{"formula": "HfSnSiGeO₈", "sg": "I4̄, no. 82", "xc": "MACE-MPA-0 (machine-learned potential)", "cell volume per atom [Å³ per atom]": 10.3}
{"formula": "wurtzite AlAs", "sg": "P6₃mc, no. 186", "case": "(101̄0)-oriented surface, film thickness 10.5 Å", "xc": "HSE06@PBE", "computed Eg^dir [eV]": 2.411, "experiment": "bulk AlAs (zinc blende, F-43m): smallest direct gap 2.9 eV (photoresponse of surface barrier contact)"}
{"formula": "low cristobalite (SiO₂)", "xc": "GGA-PBEsol", "cell volume per atom [Å³ per atom]": 14.6, "experiment": "volume 14.40 Å³/atom (338 K, diffraction)"}
{"formula": "fluorite-type CoSi₂", "sg": "Fm3̄m, no. 225", "case": "gold-on-cobalt substitution (Au_Co), 1/8 substitution", "xc": "MACE-MPA-0 (machine-learned potential)", "energy of substitution [eV]": 2.42}
{"formula": "InGaAl₄N₆", "sg": "Cm, no. 8", "xc": "GGA-PBEsol", "cell volume per atom [Å³ per atom]": 11.4}
{"formula": "Ba₂HgBi₂", "sg": "Ibam, no. 72", "xc": "GGA-PBEsol", "density of states within about 0.4 eV of the Fermi energy [states/eV per atom]": 0.261}
{"formula": "Li2MgZrO4", "sg": "I-4m2", "case": "(100) surface, 4.2 Å film", "xc": "r²SCAN", "specific surface energy [J/m²]": 0.93}
{"formula": "MgVAs₂", "sg": "P6₃/mmc, no. 194", "case": "gold-on-magnesium substitution (Au_Mg), 1/8 substitution", "xc": "GGA-PBE", "energy of substitution [eV]": 1.40}
{"formula": "PbSiGe₂", "sg": "R3m, no. 160", "case": "(112̄0)-oriented surface, film thickness 6.3 Å", "xc": "GGA-PBE", "⟨dNN⟩ [Å]": 2.487, "distance between the top and bottom atomic planes of the slab [Å]": 5.257, "shortest interatomic distance [Å]": 2.378}
{"formula": "Ge7SeTe6", "sg": "R3", "xc": "r²SCAN", "lattice constant a [Å]": 10.97, "c-axis length [Å]": 11.04}
{"formula": "InAlAsSb", "sg": "Pmm2, no. 25", "xc": "r2SCAN+D3(BJ)", "computed band gap Eg [eV]": 0.61}
{"formula": "ordered Ga₀.₅Al₀.₅Sb", "sg": "P3m1, no. 156", "case": "zinc-on-aluminum substitution (Zn_Al), doped with 11.1% zinc", "xc": "GGA-PBE", "lattice constant a [Å]": 4.381, "c-axis length [Å]": 7.214, "average distance from the dopant site to its 4 nearest neighbors [Å]": 2.650, "change in cell volume per atom [%]": -0.461}
{"formula": "TaMoN₂", "sg": "P3̄m1, no. 164", "case": "(101̄0)-oriented surface, film thickness 7.5 Å", "xc": "optB88-vdW", "remark": "doubtful: it includes the strain energy of another functional's geometry", "specific surface energy [J/m²]": 2.37}
{"formula": "SnCSi₆", "sg": "R3m, no. 160", "xc": "GFN1-xTB (tight binding)", "cell volume per atom [Å³ per atom]": 19.8}
{"formula": "3C-SiC", "sg": "F4̄3m, no. 216", "case": "(110)-oriented surface, H-terminated 10.8 Å slab", "xc": "HSE06@PBE", "ionization energy [eV]": 5.69}
{"formula": "RhIrO₄", "sg": "Cmmm, no. 65", "case": "neutral interstitial oxygen (Oᵢ), 24-atom simulation cell, with respect to the elemental phases", "xc": "GGA-PBE", "remark": "doubtful: it includes the strain energy of another functional's geometry", "formation energy E_f [eV]": 3.41}
{"formula": "cubic AlSb", "case": "(110)-oriented surface, film thickness 8.8 Å", "xc": "GGA-PBE", "ionization energy [eV]": 4.86, "experiment": "ionisation energy 5.22 eV ((110) face)"}
{"formula": "BaMnGe", "sg": "P4/nmm", "case": "(100) surface, 7.9 Å film", "xc": "GGA-PBE", "remark": "doubtful: this method may have relaxed the cell to another structure than the given one", "workfunction [eV]": 2.43}
{"formula": "NaCr2S4", "sg": "P2/m", "case": "(110) surface, 9.0 Å film", "xc": "PET-OMat-S (machine-learned potential)", "specific surface energy [J/m²]": 0.40}
{"formula": "HfZrGe₂O₈", "sg": "I4̄, no. 82", "xc": "GGA-PBE", "bulk modulus B0 [GPa]": 206}
{"formula": "rhodochrosite (MnCO3)", "sg": "R-3c", "case": "Cu substituting for Mn, 1 in 8", "xc": "PBEsol+U", "total magnetic moment per cell [μ_B]": 4, "maximum atom-resolved spin moment [μ_B]": 4.280}
{"formula": "ordered AlSb₀.₂₅As₀.₇₅", "sg": "P4̄3m, no. 215", "xc": "r²SCAN", "D_calc [g/cm^3]": 3.859, "⟨dNN⟩ [Å]": 2.499, "lattice constant a [Å]": 5.804, "mean As–neighbor distance (4 nearest neighbors) [Å]": 2.484, "mean Sb–neighbor distance (4 nearest neighbors) [Å]": 2.607}
{"formula": "TaPbS2", "sg": "P63/mmc", "case": "Bi substituting for Pb, 1 in 8", "xc": "r²SCAN", "density of states within about 0.4 eV of the Fermi energy [states/eV per atom]": 0.285}
{"formula": "CuPt-ordered InP₀.₅As₀.₅", "case": "iron-on-indium substitution (Fe_In) (next to 1 As and 3 P), 1/14 substitution", "xc": "GGA-PBEsol", "remark": "doubtful: the moment doesn't fit the electron count, so bands are partly filled on this k-mesh", "total magnetic moment per cell [μ_B]": 4.25, "maximum atom-resolved spin moment [μ_B]": 3.062}
{"formula": "Mn₃CuC", "sg": "R3̄m, no. 166", "xc": "GGA-PBEsol", "remark": "doubtful", "density of states within about 0.4 eV of the Fermi energy [states/eV per atom]": 0.891}
{"formula": "Rb₃TaO₈", "sg": "I4̄2m, no. 121", "case": "neutral vacant rubidium site (Va_Rb) (8-fold site), supercell size: 24 atoms", "xc": "r²SCAN", "total magnetic moment per cell [μ_B]": 0.998, "maximum atom-resolved spin moment [μ_B]": 0.104}
{"formula": "wurtzite LiCl", "case": "(112̄0)-oriented surface, film thickness 9.8 Å", "xc": "PET-MAD-S 1.6 (machine-learned potential)", "specific surface energy [J/m²]": 0.24}
{"formula": "InB₂N₃", "sg": "R3̄c, no. 167", "case": "2D slab, layer count 3", "xc": "r²SCAN", "electron affinity [eV]": 3.08}
{"formula": "Mg6CdZnO8", "sg": "P4/mmm", "case": "neutral Cd-on-Mg antisite (site 1 of 3), 32-atom cell, from the pure elements", "xc": "MACE-MPA-0 (machine-learned potential)", "formation energy E_f [eV]": 3.70}
{"formula": "HfTaSe₃Te", "sg": "Pm, no. 6", "case": "neutral vacant hafnium site (Va_Hf) (next to 3 Se and 3 Te), 24-atom simulation cell, with respect to the elemental phases", "xc": "PBE+D3(BJ)", "formation energy E_f [eV]": 3.75}
{"formula": "ordered Si₁.₅Ge₀.₅C", "sg": "Imm2, no. 44", "case": "(100)-oriented surface, film thickness 9.6 Å", "xc": "LDA", "electron affinity [eV]": 4.94}
{"formula": "Li2Ag4SnGe", "sg": "R-3m", "case": "neutral Ag-on-Ge antisite, 32-atom cell", "xc": "GGA-PBEsol", "mean outward relaxation of the nearest neighbours around the defect [Å]": 0.055, "maximum host-atom displacement [Å]": 0.075}